Calculated properties

Cd3K2GeAs4 (P-3m1, #164) by r²SCAN → net magnetic moment μ 0.00 μB/atom
YPt2Au3 (Imm2) by r²SCAN → V/N 18.6 Å^3/atom
TbScO3 (Pnma) by r²SCAN → bulk modulus K 181 GPa
modified spinel Mg2SiO4 by r²SCAN → G 115 GPa, elastic modulus (E) 283 GPa; vs observed: shear modulus = 114 GPa (wadsleyite); Mg2SiO4 (orthorhombic, Pnma): Young's modulus = 201 GPa (polycrystal, 293 K, isotropic average from single-crystal data)
Bi2TmO4Cl (P4/mmm, #123) by r²SCAN+rVV10 → V/N 16.1 Å^3/atom; vs observed: volume = 16.29 Å³/atom (diffraction)
ThGdAs2 (R-3m, #166) by Meep, on r²SCAN → 365 nm extinction ratio as a wire-grid polarizer 27.2 dB, transmission of the wire grid at 365 nm 66 %
Ti4CN3 (R-3m, #166), start: PBEsol by G0W0@PBEsol → electron lifetime at 2 eV (G0W0 on PBEsol) 3.8 fs, inelastic mean free path λ for electrons at 2 eV from one-shot GW with a PBEsol starting point 0.9 nm, G0W0/PBEsol hot-hole lifetime at 2 eV 12.5 fs, hole inelastic mean free path at 2 eV (G0W0 on top of PBEsol) 5.8 nm, inelastic mean free path λ for electrons at 5 eV from one-shot GW with a PBEsol starting point 0.4 nm
GaSiO3 (P-31m, #162), temperature: 300, grain: 20 by Boltzmann equation in PET-MAD, on a structure that the potential relaxed and DFT didn't → average lattice thermal conductivity at 300 K for a grain size of 20 nm (BTE, machine-learning potential) 5.54 W m-1 K-1